{"formula": "VSbI2", "sg": "P-3m1, no. 164", "xc": "r²SCAN+rVV10", "volume [Å³/atom]": 33.4}
{"formula": "Y3SbTe6", "sg": "C2/m, no. 12", "xc": "r²SCAN+rVV10", "volume [Å³/atom]": 34.6}
{"formula": "SrLa16Au24Al7", "sg": "Cm, no. 8", "xc": "r²SCAN", "volume [Å³/atom]": 24.5}
{"formula": "kappa-Hf9Re4Co", "xc": "r²SCAN", "volume [Å³/atom]": 19.0}
{"formula": "CsSc3Os2Sn", "sg": "I4/mmm, no. 139", "xc": "r²SCAN", "volume [Å³/atom]": 25.2}
{"formula": "YScZrPbB3N", "sg": "P-6m2, no. 187", "xc": "PBEsol", "volume [Å³/atom]": 13.8}
{"formula": "Ti4Ru7As6", "sg": "Im-3m, no. 229", "xc": "r²SCAN", "volume [Å³/atom]": 14.9}
{"formula": "SrZn2N2", "sg": "P63/mmc, no. 194", "xc": "HSE06", "volume [Å³/atom]": 13.4}
{"formula": "Ra4BaO5", "sg": "I4/m, no. 87", "xc": "r²SCAN+rVV10", "volume [Å³/atom]": 22.7}
{"formula": "Sr2Al3O6", "sg": "I-43m", "xc": "r²SCAN", "volume [Å³/atom]": 18.4}
{"formula": "chalcopyrite zinc tin diarsenide", "xc": "r²SCAN+rVV10", "volume [Å³/atom]": 25.0, "measured": "volume 25.04 Å³/atom (diffraction)"}
{"formula": "Ba3ThS7", "sg": "Imm2", "xc": "r²SCAN+rVV10", "volume [Å³/atom]": 28.2}
{"formula": "HgPt4Te3", "sg": "P-3m1, no. 164", "xc": "r²SCAN", "volume [Å³/atom]": 23.0}
{"formula": "Ni4GaSi7", "sg": "P-43m", "xc": "r²SCAN", "volume [Å³/atom]": 13.2}
{"formula": "CuZn4S4Cl", "sg": "P213, no. 198", "xc": "r²SCAN", "volume [Å³/atom]": 19.8}
{"formula": "Ti5ReO12", "sg": "P-1", "xc": "r²SCAN+U", "volume [Å³/atom]": 11.4}
{"formula": "Au2Ta4N3", "sg": "P63/mmc", "xc": "r²SCAN", "volume [Å³/atom]": 13.0}
{"formula": "Fe3CoCu2", "sg": "Pmma, no. 51", "xc": "r²SCAN", "volume [Å³/atom]": 11.6}
{"formula": "NdSm2Ta3O12", "sg": "P2/c, no. 13", "xc": "r²SCAN", "volume [Å³/atom]": 13.0}
{"formula": "KMn4Ir2As2", "sg": "P4/mmm, no. 123", "xc": "r²SCAN", "volume [Å³/atom]": 18.4}
{"formula": "K3SnBS5", "sg": "Cm, no. 8", "xc": "r²SCAN+rVV10", "volume [Å³/atom]": 28.3}
{"formula": "CsSc16Hf12B6S24", "sg": "P2/m", "xc": "r²SCAN+rVV10", "volume [Å³/atom]": 17.9}
{"formula": "Ag4Mg8Ga3SbSe16", "sg": "P-4m2, no. 115", "xc": "HSEsol", "volume [Å³/atom]": 25.7}
{"formula": "Ca5Ir2ICl", "sg": "I4/mcm, no. 140", "xc": "PBEsol", "volume [Å³/atom]": 26.5}